When V (Im-3m) is measured, the shear modulus is 47.41 GPa (298 K, quasi-isotropic), the Young's modulus is 127.6 GPa (A2), the Poisson's ratio is 0.35 (bcc, commercial purity), the C11 is 228.7 GPa (cubic, single crystal, 300 K) and the C12 is 118.7 GPa (bcc, single crystal, 298 K). Calculations on body-centered cubic vanadium with revPBE yield an isotropic shear modulus of 36.0 GPa, an isotropic Young's modulus of 101 GPa, an isotropic Poisson's ratio of 0.404, an elastic constant C11 of 257 GPa, an elastic constant C12 of 136 GPa and an elastic constant C13 of 136 GPa. Experiment gives Y3Al5O12 (Ia-3d) a highest zone-centre phonon of 857 cm⁻¹ (garnet, powder, 300 K, Raman spectroscopy). With r2SCAN+D3, we obtain for YAG (YAG) in Ia-3d (remark: without LO-TO splitting) a highest zone-center phonon of 876 cm⁻¹. In the lab, Bi12GeO20 (I23) shows a volume of 15.82 Å³/atom (diffraction). Calculations on Bi12GeO20 in I23 with vdW-DF2 yield a volume of 18 Å³ per atom. In the lab, TiH2 (Fm-3m) shows a volume of 7.42 Å³/atom (diffraction). Calculations on delta-titanium hydride with PET-OMat (a learned potential that was trained on PBE), at its own relaxed structure and not DFT's yield a volume of 7 Å³ per atom. With r2SCAN, we obtain for KNb3O8 in Cmcm a calculated least direct gap of 3.23 eV. With HSEsol, we obtain for GdAl2 in Fd-3m a volume of 20 Å³ per atom. Experiment gives Ti2O3 (R-3c) a longitudinal speed of sound of 8.535 km/s (α-Al2O3 type, 296 K, Hill average of single-crystal constants, ultrasonic pulse), a transverse speed of sound of 4.543 km/s (α-Al2O3 type, 296 K, Hill average of single-crystal constants, ultrasonic pulse) and a Debye temperature of 691.7 K (α-Al2O3 type (trigonal), single crystal, 296 K, from elastic constants, from Hill average moduli, ultrasonic pulse). Calculations on corundum-type Ti2O3 in R-3c with r2SCAN+D4 yield a longitudinal speed of sound of 8.85 km/s, a transverse speed of sound of 4.58 km/s and a Debye temperature of 701 K. Calculations on cesium arsenide (Cs3As) in P63cm with r2SCAN0 yield a calculated band gap of 1.3 eV.